DFT results

Crystal  Symmetry  System  Theory  Remark  Result  expt.
cubic perovskite LaNiO₃  -  -  PET-OMat-S (machine-learned potential)  -  volume 11.5 Å³/atom  LaNiO3 (R-3c): volume 11.25 Å³/atom (diffraction)
SnGe2O6  C2  +1% biaxial strain in the (010) plane  TPSS  -  volume 16.0 Å³/atom  -
Mg5STe4  R3m  -  PBEsol  -  hole mass (harmonic mean over directions) 0.492 m_e  -
GeAs₂CTe₅  P3m1  -  r2SCAN+rVV10  doubtful  density of states within about 0.2 eV of the Fermi level 0.149 states/eV per atom  -
Cs₂AgYCl₆  Fm-3m  -  PBEsol  -  bulk modulus 28 GPa  -
Cd₂AsCl  P3m1  ε_biax = +1.2% in the (0001) plane  PET-OMAD-S+D3(BJ) (machine-learned potential)  doubtful: it relaxed to a cell whose proportions differ from the given one's by over 8%  energy relative to the unstrained cell 1.754 meV/atom; mean in-plane stress, positive in tension 0.746 GPa  -
WVSi₂  Pmc2₁  -  SevenNet-0 (machine-learned potential)  without LO-TO splitting  highest zone-center phonon 431 cm-1  -
Ca2BiVO6  I4/m  -  LDA  -  computed band gap 0.72 eV  -